DFT-LDA predicts that CoNiAl2 (space group P4/mmm) has an a-axis length of 2.798 Å, a unit cell dimension c of 5.696 Å, a crystal density of 6.391 g/cm3, an average distance from each atom to its closest neighbor of 2.432 Å and a minimum distance between any two atoms of 2.426 Å.
DFT (PBEsol) gives marcasite-type NaO2 an a-axis length of 4.579 Å, a cell length b of 5.544 Å, a unit cell dimension c of 2.906 Å, a crystal density of 2.475 g/cm3, an average distance from each atom to its closest neighbor of 1.675 Å and a minimum distance between any two atoms of 1.336 Å. Measurements on it find a = 4.26, b = 5.54, c = 3.44 Å (diffraction, on the paper's own axes) and a density of 2.25 g/cm³ (marcasite type (III), below -77 C).
DFT (PBEsol) predicts that CuAu-I-type GaAs0.5Sb0.5 (+2.4% biaxial strain in the (001) plane) has an a-axis length of 4.278 Å and a unit cell dimension c of 5.737 Å.
DFT (PBEsol) predicts that a Si_Ga center in ordered In0.5Ga0.5P0.5As0.5 (space group R3m) (1 out of 7) has an a-axis length of 4.075 Å, a unit cell dimension c of 20.09 Å, an average nearest-neighbor distance at the 4-coordinate dopant site of 2.364 Å and a relative change in volume per atom of 0.077 %.
DFT (PBEsol) gives an I_S center (site 1 of 2) in ordered ZnS0.8Te0.2 (space group I-4m2) (25% I doping) an a-axis length of 3.973 Å, a unit cell dimension c of 30.23 Å, an average nearest-neighbor distance at the 4-coordinate dopant site of 2.899 Å and a relative change in volume per atom of 14.56 %.
DFT (PBEsol) predicts that Ba2CeSnO6 (space group P4/mmm) has an a-axis length of 6.026 Å, a unit cell dimension c of 4.304 Å, a crystal density of 6.687 g/cm3, an average distance from each atom to its closest neighbor of 2.273 Å and an average distance from Ba to its 12 nearest neighbors of 3.024 Å.
DFT (PBE) gives a film, in (10-10) orientation, of Ta2C (~8 Å thick) an a-axis length of 3.124 Å, a cell length b of 4.962 Å, an average distance from each atom to its closest neighbor of 2.153 Å and a distance between the outermost atomic planes of 6.762 Å.
DFT (PBE) predicts that a B_C center in a sheet of C (1 out of 54) has an a-axis length of 2.473 Å, a distance between the outermost atomic planes of 0.000 Å, an average nearest-neighbor distance at the 3-coordinate dopant site of 1.489 Å and a relative variation of the area per atom of 0.560 %.
DFT (PBEsol) gives an In_Sn center in SnGeSiN4 (space group Cc) (1 out of 4) an a-axis length of 6.878 Å, a cell length b of 9.977 Å, a unit cell dimension c of 5.952 Å, an average nearest-neighbor distance at the 4-coordinate dopant site of 2.051 Å and a relative change in volume per atom of 0.849 %.
DFT (PBEsol) predicts that Al substituting for Si (site 1 of 2) in HfZrSi2O8 (space group I-4m2) (1 in 6) has an a-axis length of 6.597 Å, a unit cell dimension c of 6.028 Å, an average nearest-neighbor distance at the 4-coordinate dopant site of 1.732 Å and a relative change in volume per atom of 1.146 %.
DFT (r2SCAN) predicts that SnSi3O8 (space group Immm) has an a-axis length of 5.645 Å, a cell length b of 6.039 Å and a unit cell dimension c of 6.248 Å.
DFT (PBE) predicts that Li substituting for Ni in IrCo2Ni (space group P3m1) (25% Li) has an a-axis length of 2.616 Å, a unit cell dimension c of 8.197 Å, an average nearest-neighbor distance at the 12-coordinate dopant site of 2.602 Å and a relative change in volume per atom of 0.078 %.
DFT-LDA predicts that an In_Si center in wurtzite Si0.5Ge0.5 (space group P63mc) (25% In doping) has an a-axis length of 3.892 Å, a unit cell dimension c of 6.738 Å, an average nearest-neighbor distance at the 4-coordinate dopant site of 2.604 Å and a relative change in volume per atom of 6.187 %.
DFT (PBEsol) gives a sheet of ZrTiSnSe6 an a-axis length of 3.691 Å, a cell length b of 19.35 Å and a distance between the outermost atomic planes of 3.354 Å.
DFT (PBEsol) gives MnFeCo2Ni4 (space group Pmm2) an a-axis length of 3.494 Å, a cell length b of 3.502 Å and a unit cell dimension c of 6.980 Å.
DFT (PBE) predicts that a Ga_Si center in CaMnSi (space group P4/nmm) (1 out of 8) has an a-axis length of 3.959 Å, a unit cell dimension c of 7.715 Å, an average nearest-neighbor distance at the 4-coordinate dopant site of 2.507 Å and a relative change in volume per atom of 0.915 %.
DFT (r2SCAN) predicts that half-Heusler LaPtBi (space group F-43m) has an a-axis length of 6.938 Å. As measured, LaPtBi (F-43m) has a = 6.83 Å.
DFT (PBEsol) predicts that ordered Hg0.5Zn0.5S (space group P3m1) has an a-axis length of 3.948 Å and a unit cell dimension c of 19.75 Å.
DFT (PBEsol) predicts that a Mg_Si center (site 4 of 4) in ordered Ge0.2Si0.8 (space group R-3m) (12.5% Mg doping) has an a-axis length of 3.828 Å, a unit cell dimension c of 51.18 Å, an average nearest-neighbor distance at the 4-coordinate dopant site of 2.700 Å and a relative change in volume per atom of 5.473 %.
DFT (PBE) gives an In_Si center in willemite-II Si3N4 (space group I-43d) (1 out of 12) an a-axis length of 6.591 Å, an average nearest-neighbor distance at the 4-coordinate dopant site of 2.083 Å and a relative change in volume per atom of 4.796 %.
DFT (PBE) gives α-cristobalite SiO2 (space group P41212) an a-axis length of 5.074 Å and a unit cell dimension c of 7.073 Å. Experiment gives it a = 4.97, c = 6.92 Å (α cristobalite).
DFT (PBE) predicts that wurtzite AlN has an a-axis length of 3.136 Å and a unit cell dimension c of 5.028 Å. As measured, it has a = 3.112, c = 4.98 Å.
DFT (PBEsol) gives a Pb_As center in SrInAl2As (space group P3m1) (1 out of 6) an a-axis length of 4.392 Å, a unit cell dimension c of 7.665 Å, an average nearest-neighbor distance at the 4-coordinate dopant site of 2.861 Å and a relative change in volume per atom of 1.661 %.
DFT (PBE) gives an ultrathin sheet of ordered HfNI0.5Br0.5 an a-axis length of 3.667 Å and a distance between the outermost atomic planes of 6.748 Å.
DFT-LDA gives As substituting for Sb in La2Sb (space group I4/mmm) (1 in 10) an a-axis length of 4.502 Å, a unit cell dimension c of 17.86 Å, an average nearest-neighbor distance at the 9-coordinate dopant site of 3.211 Å and a relative change in volume per atom of -1.260 %.
DFT (PBEsol) gives TiMoSi2 (space group Pmn21) an a-axis length of 3.935 Å, a cell length b of 5.995 Å, a unit cell dimension c of 4.822 Å, a crystal density of 5.840 g/cm3, an average distance from each atom to its closest neighbor of 2.502 Å and a minimum distance between any two atoms of 2.491 Å.
DFT (r2SCAN) gives ZrVF6 (space group I4/mmm) an a-axis length of 5.755 Å and a unit cell dimension c of 8.137 Å.
DFT (PBEsol) predicts that a Pd_Ag center (site 1 of 2) in epsilon-Ag3Sn (space group Pmmn) (1 out of 24) has an a-axis length of 4.757 Å, a cell length b of 5.925 Å, a unit cell dimension c of 5.117 Å, an average nearest-neighbor distance at the 12-coordinate dopant site of 2.920 Å and a relative change in volume per atom of -0.712 %.
DFT (PBEsol) gives a Pb_Sn center in hexagonal Ni3Sn (1 out of 6) an a-axis length of 5.250 Å, a unit cell dimension c of 4.204 Å, an average nearest-neighbor distance at the 12-coordinate dopant site of 2.656 Å and a relative change in volume per atom of 1.022 %.
r2SCAN+D3(BJ) predicts that Sb2OS2 (space group C2/m) has an a-axis length of 10.96 Å, a cell length b of 4.030 Å, a unit cell dimension c of 10.11 Å, a crystal density of 4.930 g/cm3, an average distance from each atom to its closest neighbor of 2.285 Å and a β (conventional cell) of 102.4 °. When it is measured, the density is 4.68 g/cm³ (kermesite).
r2SCAN+D3(BJ) gives a Sc_Hf center in HfSnS4 (space group P3m1) (1 out of 4) an a-axis length of 3.652 Å, a unit cell dimension c of 11.62 Å, an average nearest-neighbor distance at the 6-coordinate dopant site of 2.565 Å and a relative change in volume per atom of -1.612 %.
DFT (PBE) gives an I_Cl center (site 2 of 2) in ordered Cs0.5Rb0.5O3Cl (space group R3m) (1 out of 6) an a-axis length of 6.371 Å, a unit cell dimension c of 18.02 Å, an average nearest-neighbor distance at the 3-coordinate dopant site of 1.824 Å and a relative change in volume per atom of 0.611 %.